Computed values

[SCAN] ordered In0.5Ga0.5N(010) surface [Cm], d_slab = 8.4 Å: calculated band gap = 1.0 eV [measured: In0.5Ga0.5N (alloy, wurtzite, P63mc): band gap = 1.75 eV (film, 295 K, optical absorption)]
[HSEsol] indium(III) nitride (InN), (11-20) surface plane, d_slab = 3.6 Å: electron affinity = 4.2 eV [measured: InN (P63mc): electron affinity = 5.7 eV]
[r²SCAN+D3(BJ)] Bi2Sb4Se6Te3 [C2/m], two-dimensional (2D) nanosheet, 2 layers thick: electron affinity = 4.6 eV
[PET-OMat-S (machine-learned potential)] ZrTiPd2Si4 [Pm], neutral Zr-on-Pd antisite (7-fold site), 32-atom cell, from the pure elements: formation energy = -0.7 eV